Formula	Symmetry	System	Method	Result	measured
Ca2Sc2CAs2	P-6m2	+3.6% uniaxial strain along [0001]	PBE	softest optical mode frequency at q = 0 (negative if unstable) 72.96 1/cm	-
stishovite (SiO<sub>2</sub>)	-	under an applied pressure of 8 GPa	MACE-MPA-0+D3(BJ) (machine-learned potential)	isotropic shear modulus μ (Hill approximation) 222.7 GPa; E<sub>Hill</sub> 545.9 GPa; elastic constant C<sub>11</sub> 481.4 GPa; elastic constant C<sub>12</sub> 234.3 GPa; elastic constant C<sub>13</sub> 217.2 GPa; elastic constant C<sub>33</sub> 727.7 GPa	SiO2 (P42/mnm) at ambient pressure: shear modulus 220 GPa (ultrasonic sound velocities), Young's modulus 536.2 GPa (single crystal, Hill average of measured single-crystal constants); SiO2 (stishovite (rutile structure), P42/mnm) at ambient pressure: C11 453 GPa (298 K), C12 211 GPa (298 K), C13 203 GPa (298 K), C33 776 GPa (298 K)